Calculated properties

Formula & Space group & Case & experiment & Functional & Remark & Result \\
\hline
W2MoO9 & Cmmm & - & - & PET-MAD-S 1.6 (machine-learned potential) & - & shear modulus (Hill average) 110.3 GPa; Young's modulus (Hill average) 271.1 GPa \\
HfZrGe2O8 & C2/m & +1% uniaxial strain along [010] & - & r2SCAN & - & hole mass (harmonic mean over directions) 1.713 m_e \\
TiAl3O6 & R3 & +2.25% biaxial strain in the (0001) plane & - & LDA & - & magnetic moment 0.10 μB/atom \\
Co & Fm-3m & spins alternating (111) planes & Co (cubic close-packed (fcc), nanocrystalline, Fm-3m): ordered moment = 1.8 μB (film, 21.6 nm, for Co, 300 K, SQUID magnetometry) & PBE & - & density of states within about 0.4 eV of the Fermi level 2.051 states/eV per atom; largest spin moment on one atom 1.393 μB \\
In3BN4 & Cm & - & - & mBJ & - & electron effective mass 0.17 m_e \\
MgLiSn & F-43m & - & - & LDA & - & volume 21.0 Å³/atom \\
ScAlO3 & Cm & +1.5% biaxial strain in the (100) plane & - & PBEsol & - & energy relative to the unstrained cell 3.066 meV/atom; mean in-plane stress, positive in tension 3.086 GPa \\
Cd5ZnS5Se & P31m & - & - & Stillinger-Weber (force field) & - & shear modulus (Hill average) 39.61 GPa; Young's modulus (Hill average) 98.43 GPa; elastic constant C11 118.1 GPa; elastic constant C12 39.18 GPa; elastic constant C13 33.79 GPa; elastic constant C33 124.0 GPa \\
orthorhombic LaScO3 & Pnma & - & - & PW91 & doubtful: it includes the strain energy of another functional's geometry & formation energy -3.57 eV/atom \\
ZrSi3C4 & P3m1 & - & - & GFN1-xTB (tight binding) & doubtful & electron effective mass 2.29 m_e \\
ZnO & - & at 5 GPa & ZnO (P63mc) at ambient pressure: a = 3.25, c = 5.204 Å (bulk); ZnO (hexagonal, P63mc) at ambient pressure: density = 5606 kg/m³ (293 K) & PBE & - & lattice constant a 3.249 Å; lattice constant c 5.241 Å; density 5.642 g/cm³; mean distance to the nearest neighbour 1.980 Å; shortest distance from Zn to its first shell of neighbours 1.980 Å; longest distance from Zn to its first shell of neighbours 1.987 Å \\
ordered In0.5Al0.5Sb & P3m1 & +2% uniaxial strain along [11-20] & - & PBEsol & - & lowest optical phonon at the zone centre (negative if imaginary) 34.40 cm⁻¹ \\
Y2FeGe4O12 & P-1 & - & - & PBE+U & - & largest spin moment on one atom 3.760 μB \\
HfSn3O8 & P-42m & - & - & PBEsol & without LO-TO splitting & highest zone-center phonon 707 cm-1 \\
V5CN4 & I4/m & - & - & PBE & - & formation energy -0.91 eV/atom \\
B2 ScPt & Pm-3m & - & a = 3.27 Å (CsCl type) & PBE & - & density 11.05 g/cm³; mean distance to the nearest neighbour 2.862 Å; lattice constant a 3.304 Å; mean distance from the Pt site to its 8 nearest neighbours 2.862 Å \\
Cd2ZnS2Se & P3m1 & +3.6% uniaxial strain along [11-20], other dimensions held & - & HSE06@PBE & - & calculated band gap 1.76 eV \\
Mg3Pb2SiCl18 & - & freestanding sheet & - & HSE06@PBE & - & electron affinity 6.02 eV \\
MnFe2Pt3Ni6 & Pmm2 & - & - & MACE-MPA-0 (machine-learned potential) & - & volume 12.6 Å³/atom \\
VN & P-6m2 & on the lattice of NbN & - & PET-MAD-S 1.6 (machine-learned potential) & without LO-TO splitting & highest zone-center phonon 414 cm-1 \\
ordered NiGe0.125Si0.875 & Pm & - & - & SevenNet-0 (machine-learned potential) & - & volume 12.4 Å³/atom \\
W3S4Se2 & - & sheet, +1.2% biaxial strain in its plane & - & GFN1-xTB (tight binding) & - & electron effective mass 0.40 m_e \\
Ga3Al4P7 & R3m & R3m order with 29% unlike pairs & - & LDA & doubtful: it includes the strain energy of another functional's geometry & energy relative to the R3m order with 43% unlike pairs -0.934 meV/atom \\
ordered Sn0.25Ge0.75Te & R3m & - & - & PBEsol & - & formation energy -0.12 eV/atom \\